DFT results

Calculations on wurtzite-derived zinc silicon nitride (under biaxial strain of +2.4% in the (010) plane) with HSE06@PBE yield a theoretical VBM–CBM gap of 4.60 eV.
Calculations on HfTiSi2O8 in I-4m2 with HSE06 hybrid DFT yield a theoretical VBM–CBM gap of 4.14 eV.
Calculations on tetragonal InAlP2 in P-4m2, no. 115 with HSE06@PBE yield a theoretical VBM–CBM gap of 2.30 eV. When In0.5Al0.5P (zincblende random alloy, F-43m) is measured, the smallest direct gap is 2.6 eV (film, low-temperature optical absorption).
Calculations on In4GaAlP6 in Pm (+3% uniaxial strain along [100], other dimensions held) with HSE06@PBE yield a theoretical VBM–CBM gap of 1.28 eV.
Calculations on monoclinic TaPO5 in C2/c, no. 15 with LAK yield a theoretical VBM–CBM gap of 4.28 eV.
With DFT (PBE), we obtain for willemite-II silicon nitride in I-43d, no. 220 (under biaxial strain of +1% in the (001) plane) a theoretical VBM–CBM gap of 4.01 eV. In the lab, unstrained Si3N4 (amorphous) shows a band gap of 5.0 eV (stoichiometric).
With HSE06 hybrid DFT, we obtain for rhombohedral ScIn2GaO6 in R3, no. 146 (uniaxial [11-20] strain of -1.6%) a theoretical VBM–CBM gap of 4.26 eV.
With DFT (PBEsol), we obtain for rock-salt barium oxide in Fm-3m, no. 225 (at a pressure of 4 GPa) a theoretical VBM–CBM gap of 1.67 eV. In the lab, BaO (NaCl structure, Fm-3m) at ambient pressure shows a band gap of 3.98 eV (2 K, direct, at X).
With optB86b-vdW, we obtain for hexagonal TiNiCd in P-62m, no. 189 a theoretical VBM–CBM gap of 0.00 eV.
Calculations on NaLi3C2O6 in C2/m (at 12 GPa) with HSE06@PBE yield a theoretical VBM–CBM gap of 6.38 eV.
With PBE0, we obtain for cubic In4SbAs3 in P-43m, no. 215 a theoretical VBM–CBM gap of 0.80 eV.
With DFT-LDA, we obtain for rhombohedral YSc2InN4 in R3m, no. 160 (-3.6% biaxial strain parallel to (0001), zero out-of-plane strain) a theoretical VBM–CBM gap of 0.38 eV.
With HSE06@PBE, we obtain for orthorhombic PbAl2HfO6 in Imm2, no. 44 (-3% biaxial strain parallel to (010), zero out-of-plane strain) a theoretical VBM–CBM gap of 4.30 eV.
With PBE0@PBE, we obtain for zinc-blende InP in F-43m (+1% biaxial strain in the (001) plane) a theoretical VBM–CBM gap of 1.89 eV. When unstrained InP (zincblende, F-43m) is measured, the band gap is 1.42 eV.
With DFT (PBE), we obtain for In2Si2O7 in C2/m a theoretical VBM–CBM gap of 3.20 eV.
With DFT (PBE), we obtain for AgBiNI in Pm (at 1.5 GPa) a theoretical VBM–CBM gap of 0.00 eV.
Calculations on a 2D sheet of GdLaBr6 with HSE06 hybrid DFT yield a theoretical VBM–CBM gap of 5.47 eV.
With HSE06 hybrid DFT, we obtain for rhombohedral Na5Cl4Br in R-3m, no. 166 a theoretical VBM–CBM gap of 5.58 eV.
With r2SCAN meta-GGA, we obtain for monoclinic CoPt3GeSi3 in Pm, no. 6 (uniaxial [100] strain of +1.5%) a theoretical VBM–CBM gap of 0.00 eV.
With DFT (PBE), we obtain for Te4Se5 in P1 (remark: doubtful: so small a gap may close between the k-points) a theoretical VBM–CBM gap of 0.02 eV.
With DFT (PBEsol), we obtain for SiO2 in Pna21 a theoretical VBM–CBM gap of 5.76 eV. As measured, SiO2 (phase not stated) has a band gap of 9.0 eV (indirect).
With DFT (PBEsol), we obtain for orthorhombic SrGa2In2 in Imm2, no. 44 (-2.4% biaxial strain parallel to (010), zero out-of-plane strain) a theoretical VBM–CBM gap of 0.00 eV.
With r2SCAN meta-GGA, we obtain for orthorhombic In3AlP2N2 in Ima2, no. 46 a theoretical VBM–CBM gap of 0.00 eV.
With r2SCAN meta-GGA, we obtain for monoclinic Sb3B5As8 in Pm, no. 6 a theoretical VBM–CBM gap of 0.00 eV.